monoclinic ScNbO4 (scandium niobate) in C2/m by PBEsol → computed smallest direct gap 3.724 eV [experimental value: ScNbO4 (P2/c): optical gap = 4.8 eV (from a fit with excitons, not a Tauc plot, at room temperature, by diffuse reflectance, on a powder)]
V2Pd in P4/nmm, at 2 GPa by PBEsol (remark: without LO-TO splitting) → highest zone-center phonon frequency 336 cm⁻¹
C in Fd-3m, +1.2% uniaxial strain along [111] by PBEsol → volume 5.7 Å³ per atom [experimental value: unstrained C (Fd-3m): volume = 5.67 Å³/atom (313 K, diffraction)]
tetragonal CoPt8 in I4/mmm by LDA (VWN) → net magnetic moment 0.43 μB per atom
cubic Ga4Bi3Sb in P-43m by r2SCAN → density 6.837 g/cm³, mean distance to the nearest neighbour 2.705 Å, lattice constant a 6.296 Å, mean distance from Sb to its 4 nearest neighbours 2.684 Å, mean distance from Bi to its 4 nearest neighbours 2.741 Å
orthorhombic Mg4STe3 in Amm2 by MS-PBEl → volume 31.4 Å³ per atom
γ-titanium aluminide by LDA → lowest optical phonon at the zone centre (negative if imaginary) 272.5 cm⁻¹
Pt5Ag3 in Cmmm by PBEsol → formation energy 0.04 eV per atom
LuTaO4 in P2/c, +2.4% uniaxial strain along [010], other dimensions held by HSE06 (remark: without LO-TO splitting) → highest zone-center phonon frequency 820 cm⁻¹
hexagonal TaC2 in P6/mmm by PET-MAD-S 1.6 (machine-learned potential) (remark: doubtful: it relaxed to a cell whose proportions differ from the given one's by over 8%; without LO-TO splitting) → highest zone-center phonon frequency 443 cm⁻¹
orthorhombic LaPtPdAu in Pmmm by PET-OMAD-S (machine-learned potential) (remark: without LO-TO splitting) → highest zone-center phonon frequency 135 cm⁻¹
MgZn5S4Se2 in P3m1, +1% biaxial strain in the (0001) plane by r2SCAN → computed smallest direct gap 2.175 eV
rhombohedral FeInF6 in R-3 by MACE-MPA-0 (machine-learned potential) (remark: not the ground state; without LO-TO splitting) → highest zone-center phonon frequency 616 cm⁻¹
rhombohedral Zn6HgS6Se in R3m by r2SCAN → mean electron effective mass 0.19 electron masses
triclinic AlPS2Se2 in P1 by N12 → hole mass (harmonic mean over directions) 0.996 m_e
CaBe2P2 in P-3m1 by r2SCAN → computed smallest direct gap 1.745 eV